Calculated properties

In9Zn4Sc11 [Cmmm, orthorhombic] by DFT-r2SCAN => volume per atom 21.0 A^3/atom
PbFeO3 [R-3] by r²SCAN+U => volume per atom 12.9 A^3/atom
TmErF6 [Fm-3m, cubic] by DFT-r2SCAN => volume per atom 19.5 A^3/atom
RuNi4Mo [Cmcm, orthorhombic] by DFT-r2SCAN => volume per atom 11.7 A^3/atom
Ni2ZrLaP2 [P-3m1, trigonal] by DFT-r2SCAN => volume per atom 16.9 A^3/atom
Zn5Ag3 [Cmmm, orthorhombic] by DFT-r2SCAN => volume per atom 15.2 A^3/atom
GaPd2 [Pnma, orthorhombic] by DFT-r2SCAN => volume per atom 14.6 A^3/atom; vs lab value: volume = 14.43 Å³/atom (295 K, diffraction)
GaZn2NiBa [P4/mmm, tetragonal] by DFT-r2SCAN => volume per atom 20.9 A^3/atom
HfS2 [P63/mmc, hexagonal] by r²SCAN+rVV10 => volume per atom 24.5 A^3/atom
Al4IrYGe2 [R-3m, rhombohedral] by DFT-r2SCAN => volume per atom 19.2 A^3/atom
NOBr [P21/c, monoclinic] by r²SCAN+rVV10 => volume per atom 20.0 A^3/atom
Hg2BiK3O6 [C2/m, monoclinic] by DFT-r2SCAN => volume per atom 16.6 A^3/atom
Sr3CuSb2O9 [C2/m] by DFT-r2SCAN => volume per atom 12.8 A^3/atom
Ba3Pt2Zn3 [Cmcm] by DFT-r2SCAN => volume per atom 28.3 A^3/atom
Ru2VTi [Fm-3m, cubic] by DFT-r2SCAN => volume per atom 13.9 A^3/atom
Sn4NiCa3 [Pmmn, orthorhombic] by DFT-r2SCAN => volume per atom 26.1 A^3/atom
Co3Mn [Immm, orthorhombic] by DFT-r2SCAN => volume per atom 11.6 A^3/atom
NaEuTlSn [F-43m] by DFT-r2SCAN => volume per atom 28.6 A^3/atom
Tl2SeBr2Cl4 [I4/m] by r²SCAN+rVV10 => volume per atom 27.5 A^3/atom
PuCdBa2O6 [P21/c, monoclinic] by DFT-r2SCAN => volume per atom 15.8 A^3/atom
Na2CoC2O6 [P-1, triclinic] by r²SCAN+U => volume per atom 10.4 A^3/atom
Sc3HfIr12 [P4/mmm] by DFT-r2SCAN => volume per atom 15.1 A^3/atom
MgSrSi [Pnma, orthorhombic] by DFT-r2SCAN => volume per atom 25.4 A^3/atom
HgTlRb2Cl5 [Cmcm, orthorhombic] by r²SCAN+rVV10 => volume per atom 29.7 A^3/atom